When tetragonal Al₃AuLa [I4mm] is calculated with r2SCAN+rVV10, the volume is 21 Å3/atom.
When trigonal In₂SSe₂ [P3m1] (at 3 GPa) is calculated with PBE+D3(BJ), the volume is 23 Å3/atom.
When rhombohedral CuSbS₂ (copper antimony disulphide) [R3m] is calculated with PBE, the volume is 22 Å3/atom. Experiment gives CuSbS2 (Pnma) a volume of 20.69 Å³/atom (diffraction).
When ZrTaSiGe [Pmmm] (at 4 GPa) is calculated with PBE, the volume is 17 Å3/atom.